Computed values

rhombohedral InGaAsSb in R3m, neutral vacant gallium site, cell size N_atoms = 28 by DFT (PBE) (remark: doubtful) → net μ_spin per cell 0.084 Bohr magnetons, highest spin moment of any atom 0.010 Bohr magnetons
tetragonal CaCrF4 in I4/mcm, oxygen incorporated on the fluorine sublattice, substitution level 1/16 by DFT-LDA → net μ_spin per cell 15 Bohr magnetons, highest spin moment of any atom 3.975 Bohr magnetons
trigonal PdAuSn2 (10-10) in P-3m1, film thickness 3.7 Å by DFT (r2SCAN) → electron work function 4.4 eV
tetragonal Sc2Ni2Sn in P4/mbm by DFT-LDA → E_f -0.7 eV per atom
trigonal TiMo2SiC4 in P3m1 by DFT-LDA → density of states within about 0.4 eV of the Fermi energy 0.505 states/eV per atom
güggenite (MgCu2O3) by MACE-MPA-0 (machine-learned potential) → volume 10 A^3/atom; vs measured: volume = 9.94 Å³/atom (diffraction)
tetragonal HfO2 (100), film thickness 5.3 Å by DFT-LDA → electron affinity 2.5 eV; vs measured: HfO2 (phase not stated): electron affinity = 2.7 eV
β-GaSe, carbon incorporated on the gallium sublattice, substitution level 1/16 by DFT-LDA (remark: doubtful: the moment doesn't fit the electron count, so bands are partly filled on this k-mesh) → net μ_spin per cell 0.556 Bohr magnetons, highest spin moment of any atom 0.095 Bohr magnetons
vacancy-ordered double perovskite Rb2WCl6 in Fm-3m, (111) surface, 22.7 Å film by DFT (PBE) → electron work function 4.0 eV
triclinic Zn2GaAl3O8 in P1, neutral vacant zinc site (site 1 of 2), cell size N_atoms = 28 by DFT (PBEsol) → average outward displacement of the defect's nearest neighbors 0.095 Å, maximum host-atom displacement 0.128 Å
wurtzite Si0.5Ge0.5 (11-20) in P6_3mc, film thickness: 7.8 Å, termination: H by DFT (PBEsol) → nucleus-to-nucleus film thickness excluding hydrogen atoms 5.821 Å, minimum interatomic distance excluding H atoms 2.388 Å
tetragonal NaLuO2 (001) in I4_1/amd, film thickness 5.0 Å by DFT (PBE) → E_surf 0.9 J/m2
rock-salt CsF in Fm-3m, neutral vacant fluorine site, cell size N_atoms = 32 by DFT (PBEsol) → net μ_spin per cell 1 Bohr magnetons, highest spin moment of any atom 0.018 Bohr magnetons
RbO in Immm, (100) surface, 8.3 Å film by TPSS → electron affinity 0.8 eV
Sc2Se3 in Pnma, (010) surface, 7.6 Å film by PW91 (remark: doubtful: it includes the strain energy of another functional's geometry) → E_surf 0.3 J/m2
4H-ZnS, neutral vacant zinc site (site 2 of 2), in-plane strain: +1.6% biaxial, plane: (0001), cell size: 32 atoms, μ_Zn at the Zn-rich limit by PET-OMat-S (machine-learned potential) → defect formation energy 3.9 eV